When monoclinic BaHf2O5 in No. 12 is calculated with DFT-PBEsol, the density is 8.130 g/cc, the mean NN distance is 2.081 Å, the unit cell dimension a is 18.14 Å, the lattice constant b is 4.079 Å, the lattice parameter c is 9.743 Å and the conventional-cell β is 102.5 °.

We ran DFT-r2SCAN on orthorhombic Sr2ZrTiO6 in No. 25 and found that its density is 5.124 g/cc, its mean NN distance is 2.095 Å, its unit cell dimension a is 4.042 Å, its lattice constant b is 7.999 Å, its lattice parameter c is 4.112 Å and its mean bond length between the Zr site and its 6 nearest neighbours is 2.061 Å.

We ran DFT-PBE on trigonal TiVCrN3 in No. 156 and found that its density is 5.891 g/cc, its mean NN distance is 2.068 Å, its unit cell dimension a is 2.969 Å, its lattice parameter c is 7.122 Å and its mean bond length between the Cr site and its 6 nearest neighbours is 2.067 Å.

When monoclinic TaSbO in No. 14 is calculated with DFT-PBEsol, the density is 10.12 g/cc, the mean NN distance is 2.290 Å, the unit cell dimension a is 6.402 Å, the lattice constant b is 5.792 Å, the lattice parameter c is 5.740 Å and the conventional-cell β is 100.6 °.

We ran DFT-r2SCAN on Nb2CSb MAX phase and found that its density is 8.309 g/cc, its mean NN distance is 2.400 Å, its unit cell dimension a is 3.385 Å, its lattice parameter c is 12.87 Å and its mean bond length between the Sb site and its 6 nearest neighbours is 2.892 Å. When it is measured, a = 3.329, c = 13.21 Å (powder, X-ray diffraction).

We ran DFT-PBE on orthorhombic Mg2ScTaO6 in No. 25 and found that its density is 4.361 g/cc, its mean NN distance is 1.927 Å, its unit cell dimension a is 3.735 Å, its lattice constant b is 7.728 Å, its lattice parameter c is 4.888 Å and its mean bond length between the Mg site and its 12 nearest neighbours is 2.765 Å.

When SnPb3Se2Te2 in Pm is calculated with rev-vdW-DF2, the density is 7.498 g/cc, the mean NN distance is 3.045 Å, the unit cell dimension a is 4.542 Å, the lattice constant b is 4.463 Å, the lattice parameter c is 12.60 Å and the conventional-cell β is 90.46 °.

We ran DFT-PBEsol on rock-salt CsH in No. 225 and found that its density is 3.649 g/cc, its mean NN distance is 3.123 Å, its unit cell dimension a is 6.247 Å and its mean bond length between the H site and its 6 nearest neighbours is 3.123 Å. As measured, it has a density of 3.42 g/cm³ (rock salt, direct determination) and a = 6.389 Å (rock-salt).

When TiMoRu2N2 in P4mm is calculated with DFT (LDA), the density is 9.051 g/cc, the mean NN distance is 1.986 Å, the unit cell dimension a is 2.947 Å, the lattice parameter c is 7.899 Å and the mean radius of the first coordination shell around the titanium site is 1.930 Å.

When hexagonal W2VN3 in No. 174 is calculated with DFT-PBEsol, the density is 12.50 g/cc, the mean NN distance is 2.010 Å, the unit cell dimension a is 5.039 Å, the lattice parameter c is 2.783 Å and the mean radius of the first coordination shell around the tungsten site is 2.058 Å.

When trigonal Cd4Zn4S3Te5 in No. 156 is calculated with DFT-PBEsol, the density is 5.459 g/cc, the mean NN distance is 2.551 Å, the unit cell dimension a is 4.245 Å, the lattice parameter c is 28.17 Å and the mean bond length between the Cd site and its 4 nearest neighbours is 2.702 Å.

When orthorhombic NbZrP in No. 62 is calculated with DFT-PBE, the density is 6.794 g/cc, the mean NN distance is 2.622 Å, the unit cell dimension a is 6.779 Å, the lattice constant b is 3.489 Å, the lattice parameter c is 8.891 Å and the mean bond length between the Zr site and its 12 nearest neighbours is 2.965 Å. When NbZrP (Pnma) is measured, a = 6.89, b = 3.573, c = 8.358 Å (Guinier X-ray powder diffraction, on the paper's own axes).

We ran DFT-PBEsol on cubic InAlO3 in No. 221 and found that its density is 6.337 g/cc, its mean NN distance is 1.991 Å, its unit cell dimension a is 3.677 Å and its mean bond length between the In site and its 12 nearest neighbours is 2.600 Å.

When ScLiC2 in P4/nmm is calculated with DFT-PBE, the density is 2.906 g/cc, the mean NN distance is 1.771 Å, the unit cell dimension a is 3.350 Å, the lattice parameter c is 7.729 Å and the mean bond length between the Li site and its 8 nearest neighbours is 2.291 Å.

When tetragonal CuGaO2 in No. 123 is calculated with DFT-PBE, the density is 6.578 g/cc, the mean NN distance is 2.065 Å, the unit cell dimension a is 3.178 Å, the lattice parameter c is 4.130 Å and the mean bond length between the Cu site and its 6 nearest neighbours is 2.187 Å. Experimentally, CuGaO2 (R-3m) has a density of 6.034 g/cm³ (X-ray).

We ran DFT-r2SCAN on Sn7C in Amm2 and found that its density is 5.841 g/cc, its mean NN distance is 2.535 Å, its unit cell dimension a is 4.383 Å, its lattice constant b is 8.804 Å and its lattice parameter c is 12.42 Å.